Calculated properties

[DFT-r2SCAN] Re9Cu3Al8 [I4/mmm]: density = 12.45 g/cm³, energy relative to competing phases = 67 meV atom⁻¹, atomisation energy per atom = 5.66 eV per atom, electronic density of states at the Fermi level N(EF) = 0.40 per eV per atom
[r²SCAN+rVV10] B4SeS3 [Pm]: volume per atom = 14.4 Å^3/atom
[DFT-PBE] HfCO4 [I41/amd]: calculated min. direct gap = 5.13 eV
[r²SCANh] K2Pd3Se4 [Fmmm]: band gap calculated with the r2SCANh hybrid functional = 1.42 eV
[DFT-r2SCAN] CsCu3Se2 [P-3m1]: volume per atom = 29.7 Å^3/atom
[DFT-PBE] PrRuSi [P4/nmm]: density = 7.07 g/cm³, energy relative to competing phases = -36 meV atom⁻¹, electronic density of states at the Fermi level N(EF) = 0.67 per eV per atom
[DFT-r2SCAN] MnGe [P4/mmm]: calculated energy gap = 0.00 eV; vs lab value: MnGe (P213): band gap 0 eV (a metal, no gap)
[DFT-r2SCAN] Sc2ZrSi2 [Pmc21], no spin: density = 4.14 g/cm³, atomisation energy per atom = 5.43 eV per atom, electronic density of states at the Fermi level N(EF) = 0.86 per eV per atom